Formula  Space group  System  Method  Remark  Result  expt.
(001)-oriented Ca1 F4 Mg1 surface  No. 15  slab thickness = 7.8 Å  DFT (r2SCAN)  -  CBM depth below vacuum 0.96 eV  -
epsilon-GaSe  -  point defect Au_Se (site 2 of 2), 1 of 16 replaced  DFT-LDA  doubtful: it includes the strain energy of another functional's geometry  energy of substitution 2.28 eV  -
Pb8 Se1 Te7  No. 42  -  GFN1-xTB (tight binding)  -  volume per atom 29.6 A^3/atom  -
CaPd4Sn2  I4/mcm  Cd substituting for Pd, 1 in 16  hybrid DFT (HSE06)  doubtful  energy of substitution 1.06 eV  -
Cu6 Mg1 O8  No. 225  point defect O_i[0], 30 atoms per supercell, pure elements as reference  hybrid DFT (HSE06)  doubtful: it includes the strain energy of another functional's geometry  E_form 1.76 eV  -
ZnO  R3m  (11-20) surface, 9.7 Å film  DFT (PBEsol)  -  CBM depth below vacuum 4.88 eV  ZnO (P63mc): electron affinity = 4.38 eV ((11-20) face)
Rb2PdPtO4  Pm  neutral Rb vacancy (next to 6 O and 3 Pt), 32-atom cell  DFT (r2SCAN)  -  mean outward relaxation of the nearest neighbours around the defect 0.109 Å; largest displacement magnitude among host-lattice atoms 0.223 Å  -
Mg5 N8 Ta3  No. 166  -  SCAN+rVV10  -  density of states within about 0.4 eV of the Fermi energy 0.153 states/eV per atom  -
BaB2GeO6  R-3  Ga substituting for Ge, 1 in 7  DFT (PBEsol)  -  total spin magnetic moment of the cell 1 μB; largest local spin magnetic moment μ_spin 0.049 μB  -
Ca4 Ge1 N8 Sn3  No. 166  point defect V_Ca[0] (site 2 of 2), 32 atoms per supercell, pure elements as reference  hybrid DFT (HSE06)  doubtful: it includes the strain energy of another functional's geometry  E_form 6.58 eV  -
MoP  P-6m2  Ru substituting for Mo, 1 in 27  r²SCAN-L  -  density of states within about 0.4 eV of the Fermi energy 0.411 states/eV per atom  -
Al4 Co1 Rh2  No. 123  point defect Co_Rh[0] (site 2 of 2), 28 atoms per supercell, pure elements as reference  MACE-MPA-0 (machine-learned potential)  -  E_form 1.04 eV  -
(110)-oriented Al5 In1 surface  No. 123  slab thickness = 4.2 Å  DFT (r2SCAN)  -  work function φ 4.37 eV  -
(10-10)-oriented Au2 Cu3 In1 surface  No. 189  slab thickness = 8.5 Å  DFT (r2SCAN)  -  density of states within about 0.2 eV of the Fermi energy 0.326 states/eV per atom  -
Mg2Cd2STe3  C2  Bi substituting for Te (site 2 of 2), 1 in 12  DFT (PBEsol)  -  computed HOMO-LUMO energy gap ΔEHL 0.203 eV  -
Br1 O4 Tl1  No. 62  point defect Cd_Tl, 1 of 4 replaced  DD-r²SCANH  doubtful  total spin magnetic moment of the cell 0.000 μB; largest local spin magnetic moment μ_spin 0.000 μB  -
Hf1 S8 Sn2 Ta1  No. 12  point defect Sb_Sn, 1 of 4 replaced  HISS+SOC  -  density of states within about 0.4 eV of the Fermi energy 0.230 states/eV per atom  -
AlB2-type TaB2  P6/mmm  -  WC  -  density of states within about 0.4 eV of the Fermi energy 0.333 states/eV per atom  -
Co4 Ga1 Sc5  No. 123  -  DFT (PBEsol)  -  volume per atom 15.3 A^3/atom  -
(010)-oriented Cr5 Fe3 surface  No. 65  slab thickness = 9.9 Å  DFT (PBEsol)  doubtful  density of states within about 0.2 eV of the Fermi energy 0.942 states/eV per atom; spin polarization near the Fermi level 5.32 %; largest local spin magnetic moment μ_spin 2.620 μB  -
B6 Fe2 U1  No. 71  -  DFT (r2SCAN)  -  density of states within about 0.4 eV of the Fermi energy 0.530 states/eV per atom; spin polarization near the Fermi level 32.42 %; largest local spin magnetic moment μ_spin 1.742 μB  -
In4AlPSb4  Cm  -  DFT (r2SCAN)  -  a-axis lattice constant 14.79 Å; b 4.495 Å; c-axis lattice parameter 11.00 Å  -
IrZn8  -  (100) film, about 8 Å thick ({110} on the underlying cubic axes), with Cd for the outermost Zn  DFT (PBEsol)  -  work function φ 4.05 eV  -
Sr2Ni3  -  (100) film, about 8 Å thick, with Eu for the outermost Sr  HISS  doubtful: the cells may be in different spin or electronic states, so their differences needn't come from the stated change  work function φ 2.61 eV  -